Calculated properties

* Ga2AlB3N2P4 in Cm, under biaxial strain of +1.5% in the (001) plane, other dimensions fixed: HSE06 calculated lowest direct band-gap energy E_dir 1.010 eV, energy relative to the unstrained structure 6.375 meV/atom, half-trace of the in-plane stress tensor (compression negative) 5.044 GPa
* wurtzite CdTe in P63mc, +3% shear strain between [11-20] and [1-100]: HSE06 calculated lowest direct band-gap energy E_dir 1.478 eV, energy relative to the unstrained structure 1.382 meV/atom, τ_shear 0.421 GPa [lab value: CdTe (P63mc): band gap 1.47 eV (film, UV-Vis absorption)]
* Cu2CdSiS4 in Pmn21, +1.5% uniaxial strain along [010]: GW (G0W0 from r²SCAN) (remark: doubtful: the differences between the cells may be largely numerical noise or rounding) calculated lowest direct band-gap energy E_dir 1.910 eV [lab value: unstrained Cu2CdSiS4 (orthorhombic, Pmn21): band gap 2.45 eV]
* Mg2Cd3Se2Te3 in Imm2, at 2 GPa: HSE06 calculated lowest direct band-gap energy E_dir 2.039 eV
* HgIn4Sb4S in R3m: HISS calculated lowest direct band-gap energy E_dir 0.436 eV, hole effective mass mh* harmonically averaged over directions 0.093 m0
* Hf2SnPtSe8 in P3m1: HSEsol calculated lowest direct band-gap energy E_dir 1.635 eV
* SiS2 in P42/mnm: HSE06 calculated lowest direct band-gap energy E_dir 0.868 eV
* AlSiP in P3m1: DD-PBE0 calculated lowest direct band-gap energy E_dir 2.518 eV
* CsPbBr3 in I4/mcm: DD-r²SCANH calculated lowest direct band-gap energy E_dir 3.290 eV
* FrRbK2OI2 in I4mm: r²SCAN+D3(BJ) calculated lowest direct band-gap energy E_dir 1.699 eV
* PtPdSe4 in P21/c: r²SCAN+rVV10 calculated lowest direct band-gap energy E_dir 0.911 eV
* B4P3Sb in P3m1: HSE06 calculated lowest direct band-gap energy E_dir 1.962 eV
* BiPO2F6 in P-1, at the lattice parameters of SbPO2F6: HSE06+D3(BJ) calculated lowest direct band-gap energy E_dir 4.729 eV
* BaZnOTe in P3m1: HSE06 calculated lowest direct band-gap energy E_dir 2.844 eV, hole effective mass mh* harmonically averaged over directions 0.311 m0
* NaAlS2 in R-3m: evGW0@r²SCAN calculated lowest direct band-gap energy E_dir 4.906 eV
* MgSe in R3m: HSE06 calculated lowest direct band-gap energy E_dir 3.635 eV [lab value: MgSe (zinc blende, F-43m): band gap 4.05 eV (300 K)]
* B2PSb in R3m, +1.5% uniaxial strain along [0001]: LDA calculated lowest direct band-gap energy E_dir 1.074 eV
* wurtzite Si0.5Ge0.5 in P63mc, (0001) plane strained biaxially by +2.4%: GFN1-xTB (tight binding) calculated lowest direct band-gap energy E_dir 0.510 eV
* LiAgAl2Se4 in I-42m, applied [110]–[001] shear of +1.8%: PBEsol calculated lowest direct band-gap energy E_dir 1.534 eV
* wolframite-type ScTaO4 in P2/c, -2% uniaxial strain along [100]: TASK calculated lowest direct band-gap energy E_dir 5.226 eV
* wurtzite-stannite Ag2ZnSiS4, under biaxial strain of +2% in the (001) plane, other dimensions fixed: HSE06 calculated lowest direct band-gap energy E_dir 2.470 eV [lab value: unstrained Ag2ZnSiS4 (Pc): optical gap 3.28 eV]
* ordered Hg0.5Zn0.5SnSb2 in I-4, applied [110]–[001] shear of +4.5%: HSE06 (remark: doubtful: the k-points may have missed a band edge, or a crossing of bands) calculated lowest direct band-gap energy E_dir 0.185 eV
* stannite-type Cu2ZnGeSe4, at the lattice parameters of Cu2ZnSnSe4: HSE03 calculated lowest direct band-gap energy E_dir 0.454 eV [lab value: unstrained Cu2ZnGeSe4 (I-4): band gap 1.38 eV (powder, diffuse reflectance)]
* rhombohedral BiFeO3, uniaxial strain ∥ [0001]: -0.5%: TM calculated lowest direct band-gap energy E_dir 1.131 eV
* YTaO4 in P2/c, at the lattice parameters of LaTaO4: r2SCAN calculated lowest direct band-gap energy E_dir 4.750 eV [lab value: unstrained YTaO4 (C2/c): optical gap 5.0 eV (single crystal, absorption edge from Tauc plots of polarized transmittance)]
* Ga2Al4N3As3 in Cm, [100] axis strained by +1.6%, remaining dimensions unchanged: HSE06 (remark: doubtful: this method may have relaxed the cell to another structure than the given one) calculated lowest direct band-gap energy E_dir 0.553 eV, energy relative to the unstrained structure -1.655 meV/atom, σ_uniaxial (tensile > 0) -3.571 GPa
* Sc4SnO8 in C2/m: HSE06 calculated lowest direct band-gap energy E_dir 5.802 eV
* ordered In0.75Al0.25P in I-42m, at the lattice parameters of In3AlAs4: HSE06 calculated lowest direct band-gap energy E_dir 1.299 eV [lab value: In0.75Al0.25P (alloy, P63mc): band gap 2.05 eV (nanostructure, 300 K, cathodoluminescence)]
* ordered Cd0.25Zn0.75Se in R3m, (11-20) plane strained biaxially by +2.4%: r²SCAN+D3(BJ) calculated lowest direct band-gap energy E_dir 1.141 eV [lab value: Cd0.25Zn0.75Se (alloy, F-43m): band gap 2.46 eV (film, 15 K, photoluminescence)]
* ordered Sn0.5Ge0.5Se2 in C2/m, (100) plane strained biaxially by +1.5%: BEEF-vdW calculated lowest direct band-gap energy E_dir 0.426 eV
* Zn6S3Se2Te in P3m1, (0001) plane strained biaxially by -0.75%: HSE06 calculated lowest direct band-gap energy E_dir 1.195 eV, energy relative to the unstrained structure 1.040 meV/atom, half-trace of the in-plane stress tensor (compression negative) -1.000 GPa
* Ca2Sb2O7 in C2/m: HSE06 calculated lowest direct band-gap energy E_dir 4.613 eV